r2SCAN+rVV10 predicts that NbVS₄ [Pmmn, #59] (remark: the magnetic order is undecided) has a largest atom-resolved magnetic moment of 1.05 μ_B, a volume magnetization μ0M of 0.00 T and an E(lowest non-FM order) − E(FM) of -2 meV per magnetic atom.
r2SCAN+U predicts that O'3-sodium manganese dioxide has an atomic volume of 10.8 Å³ per atom. In experiments on NaMnO2 (C2/m), the volume is 10.70 Å³/atom (diffraction).
r2SCAN predicts that the (010) surface of Ca2NbMoO6 [P21/c] has a surface energy per unit area of 1.48 J/m^2.
a learned potential, quasi-harmonic to first order, on a structure that the potential relaxed and DFT didn't predicts that NiZnP₂ [P-3m1, #164] has a MLIP-predicted CLTE at T = 300 K, averaged over the three axes of 15.1 ×10⁻⁶ K⁻¹, a MLIP-predicted mode-averaged Gruneisen parameter at T = 300 K of 2.01, a (∂P/∂T)_V at 300 K from a machine-learned interatomic potential of 5.27 MPa/K, a linear thermal expansion coefficient along the a axis at 300 K from a machine-learning potential of 9.8 ×10⁻⁶ K⁻¹, an αb (300 K, MLIP) of 9.8 ×10⁻⁶ K⁻¹ and a thermal expansion coefficient along the c axis at 300 K from a machine-learned potential of 25.6 ×10⁻⁶ K⁻¹.
r2SCAN+rVV10 gives PdCu₂Bi [Fm-3m, #225] a crystal density of 11.51 g cm⁻³, an energy above the convex hull of competing phases of 229 meV atom⁻¹, a cohesive energy (E_coh) of 3.74 eV/atom and a DOS at the Fermi level of 0.25 per eV per atom.
r2SCAN+rVV10 gives BaCaGeTe₄ [I-4, #82] a magnetic moment per atom of 0.00 μB/atom.
r2SCAN+rVV10 predicts that KTl₈YTe₆ [I4/m, #87] has a compression modulus of 24 GPa.
r2SCAN gives Mn₂TaO₆ [P4₂nm, #102] a largest atom-resolved magnetic moment of 3.11 μ_B, a volume magnetization μ0M of 0.00 T and an E(lowest non-FM order) − E(FM) of -2 meV per magnetic atom.
r2SCAN predicts that SrTi3Au5 [Pmma] has a largest atom-resolved magnetic moment of 0.91 μ_B, a volume magnetization μ0M of 0.00 T, an absolute spin polarisation at the Fermi level of 0.00 % and an E(lowest non-FM order) − E(FM) of -7 meV per magnetic atom.
HSE06 gives SrMo₆Se₆ [P-6, #174] a calculated smallest direct gap of 0.47 eV.
r2SCAN predicts that the (0001) surface of D019 WCo3 [P63/mmc] has a vacuum work function of 5.04 eV.
r2SCAN gives Ti₂Nb₃C [P-1, #2] a ΔEf of -0.35 eV/atom.